[hybrid DFT (HSE06)] trigonal As3AlN3P in P3m1: formation energy = 0.34 eV/atom
[DFT (PBEsol)] tetragonal GaCd2NaO4 in I-42m: formation energy = -1.45 eV/atom
[DFT (r2SCAN)] Fe in Fm-3m (remark: doubtful): bulk modulus = 315 GPa [experiment: Fe (alpha (bcc), Im-3m): bulk modulus 164 GPa (powder, 298 K, X-ray diffraction in diamond anvil cell)]
[DFT (r2SCAN)] orthorhombic VMgO3 in Cmcm, +0.8% biaxial strain in the (100) plane: volume = 14.0 Å³/atom [experiment: unstrained VMgO3 (Cmmm): volume 13.88 Å³/atom (diffraction)]
[DFT (PBEsol)] hexagonal NaGeP in P63mc: calculated band gap = 0.54 eV
[DFT (PBEsol)] Sc2ZnSnN4 in Pm: bulk modulus = 138 GPa
[HSEsol] hexagonal Sc2N in P63mc: calculated band gap = 0.00 eV
[PET-OMAD-S (machine-learned potential)] rhombohedral Au2GeSb in R-3m (remark: doubtful: it relaxed to a cell whose proportions differ from the given one's by over 8%): volume = 20.6 Å³/atom
[HISS+SOC] cubic ordered Mg0.5Cd0.5Cu in Fm-3m: density of states within about 0.2 eV of the Fermi level = 0.223 states/eV per atom, mean Fermi velocity = 15.38 10⁵ m/s
[DFT (r2SCAN)] orthorhombic Ga3PtLa2 in Imm2: density = 8.008 g/cm³, mean distance to the nearest neighbour = 2.744 Å, lattice constant a = 4.174 Å, lattice constant b = 4.439 Å, lattice constant c = 15.27 Å, mean distance from the Ga site to its 3 nearest neighbours = 2.505 Å
[DFT (PBEsol)] tetragonal ordered SrS0.5Se0.5 in P4/mmm: calculated smallest direct gap = 2.145 eV
[hybrid DFT (HSE06)] AgLiHgSiS4 in I-4 (remark: without LO-TO splitting): highest zone-center phonon = 525 cm-1
[r2SCAN+D3(BJ)] monoclinic Pt2ZrS3Se3 in Cm (remark: without LO-TO splitting): highest zone-center phonon = 355 cm-1
[DFT (r2SCAN)] trigonal WTa2SiC4 in P3m1, -0.8% biaxial strain in the (0001) plane: lowest optical phonon at the zone centre (negative if imaginary) = 58.66 cm⁻¹
[r2SCAN-L] tetragonal ZnBaSi3 in I-4m2: volume = 20.6 Å³/atom
[BEEF-vdW] C11b AlCr2 in I4/mmm, +2% uniaxial strain along [100]: lowest optical phonon at the zone centre (negative if imaginary) = 220.1 cm⁻¹